W₂MoSiC₄ in P3m1 (P3m1-ordered, unlike-pair fraction 20%) was studied in PET-MAD-S 1.6 (machine-learned potential), where its mean atomic volume equals 12.0 Å³ per atom. Within r2SCAN, CaMgSb in I4/mmm (-2% [001] uniaxial strain) is found to have a mean atomic volume of 26.4 Å³ per atom. Within PBEsol, TaCo₂ in Cmcm is found to have a mean atomic volume of 12.3 Å³ per atom. As measured, TaCo2 (Fd-3m) has a volume of 12.59 Å³/atom (diffraction). Within HSE06+D3, nitrogen dioxide in P-1 (at 6 GPa) is found to have a mean atomic volume of 10.4 Å³ per atom. As measured, NO2 (P21/c) at ambient pressure has a volume of 13.54 Å³/atom (228 K, diffraction).